DFT results

Sc$_5$GaN$_6$ in C2/m, (100)-oriented surface, 13.5 Å film by vdW-DF2 => ionization energy 3.64 eV
zincblende cadmium selenide in F$\bar{4}$3m, (110)-oriented surface, 8.6 Å film by RPBE => ionization energy 5.59 eV; vs lab value: CdSe (phase not stated): ionisation energy = 6.62 eV (single crystal, (110) face, 1x1 surface)
Al$_2$NP in R3m, (11$\bar{2}$0)-oriented surface, 3.5 Å film by GGA-PBEsol => ionization energy 5.92 eV
palladium tetrafluoride (PdF$_4$) in I4$_1$md, (100)-oriented surface, 6.6 Å film by GGA-PBE => ionization energy 8.71 eV
yttrium orthoaluminate (YAlO$_3$) in R$\bar{3}$c, (11$\bar{2}$0)-oriented surface, 10.6 Å film by WC => ionization energy 6.47 eV
γ-gallium(II) selenide in R3m, two-dimensional crystal, 1 layer by r2SCAN+D4 => ionization energy 6.05 eV; vs lab value: GaSe (P-6m2): ionisation energy = 5.4 eV (ultraviolet photoemission in ultrahigh vacuum)
stannous oxide (SnO) in Pmn2$_1$, two-dimensional crystal, 1 layer by PBE+D3(BJ) => ionization energy 5.39 eV; vs lab value: SnO (P4/nmm): ionisation energy = 4.65 eV (film, p-type, measured in air, photoelectron spectroscopy in air)
orthorhombic lead(II) fluoride, (010)-oriented surface, 7.7 Å film by r²SCAN => ionization energy 6.85 eV
I-copper tungsten sulfide, two-dimensional crystal, 1 layer by rev-vdW-DF2 => ionization energy 5.84 eV
ordered In$_{0.25}$Al$_{0.75}$N in P3m1, (11$\bar{2}$0)-oriented surface, 8.0 Å film by HSEsol => ionization energy 6.12 eV
RbBiO$_2$ in C2/c, (001)-oriented surface, 7.6 Å film by GGA-PBEsol => ionization energy 4.39 eV
ordered Cd$_{0.5}$Zn$_{0.5}$Te in Pmn2$_1$, (100)-oriented surface, 9.0 Å film by r²SCAN => ionization energy 5.65 eV
GeSi$_5$ in P3m1, (11$\bar{2}$0)-oriented surface, 3.9 Å film, hydrogen-capped by GGA-PBE => ionization energy 5.08 eV
fluorite CdF2 in Fm-3m, (111) surface, 15.6 Å film by GGA-PBEsol => ionization energy 8.24 eV; vs lab value: CdF2 (Fm-3m): ionisation energy = 11.7 eV (photoemission threshold, UPS)
CdHgZn$_3$S$_5$ in R3m, (11$\bar{2}$0)-oriented surface, 3.9 Å film by GGA-PBEsol => ionization energy 5.99 eV
PtPdS$_4$ in P2/m, two-dimensional crystal, 1 layer by rev-vdW-DF2 => ionization energy 6.53 eV
perovskite BaZrS3 in Pnma, (001) surface, 13.9 Å film by HSE06@PBE => ionization energy 6.36 eV
α-cristobalite SiO2 in P43212, (001) surface, 5.3 Å film by GGA-PBE => ionization energy 7.93 eV; vs lab value: SiO2 (amorphous): ionisation energy = 9.4 eV
CdI2-type MgI2 in P-3m1, sheet, 1 layer by HSE06+D3(BJ) => ionization energy 7.03 eV
ordered Mg$_{0.5}$Zn$_{0.5}$O in P3m1, (11$\bar{2}$0)-oriented surface, 9.8 Å film by r²SCAN => ionization energy 5.84 eV
cotunnite-type calcium fluoride, (010)-oriented surface, 3.6 Å film by LDA => ionization energy 9.34 eV; vs lab value: CaF2 (Fm-3m): ionisation energy = 11.96 eV (printed as work function, counted from valence band top)
Cd3Zn2S3Se2 in R3m, (11-20) surface, 8.1 Å film by r2SCAN+D3(BJ) => ionization energy 6.13 eV
SrCu$_2$S$_2$ in I4/mmm, (101)-oriented surface, 10.7 Å film by LDA => ionization energy 4.72 eV
ordered Mg$_{0.2}$Cd$_{0.8}$Se in I$\bar{4}$m2, (100)-oriented surface, 4.3 Å film by PBE+D3(BJ) => ionization energy 5.72 eV
indium(I) iodide (InI) in Cmcm, (010)-oriented surface, 12.5 Å film by r2SCAN+rVV10+SOC => ionization energy 4.64 eV
wurtzite tin carbide in P6$_3$mc, (11$\bar{2}$0)-oriented surface, 5.3 Å film, hydrogen-capped by LDA => ionization energy 5.16 eV
ordered InP$_{0.5}$Sb$_{0.5}$ in P3m1, (11$\bar{2}$0)-oriented surface, 17.8 Å film by HSE06+D3(BJ) => ionization energy 4.82 eV
indium(III) antimonide (InSb), (110) surface slab, about 12 Å thick, with As for the outermost Sb by GGA-PBEsol => ionization energy 4.64 eV
ordered Ge$_{0.5}$Si$_{0.5}$O$_2$ in P2$_1$/c, (010)-oriented surface, 4.3 Å film by GGA-PBE => ionization energy 8.78 eV
ordered Cd$_{0.5}$Zn$_{0.5}$Se in R3m, (11$\bar{2}$0)-oriented surface, 12.6 Å film by LDA => ionization energy 5.77 eV
ordered Sn$_{0.5}$Si$_{0.5}$O$_2$ in C222$_1$, (110)-oriented surface, 10.2 Å film by HSE06@PBE => ionization energy 9.70 eV
silicon (Si) in C2/m, (001)-oriented surface, 11.0 Å film, hydrogen-capped by vdW-DF-C09 => ionization energy 5.02 eV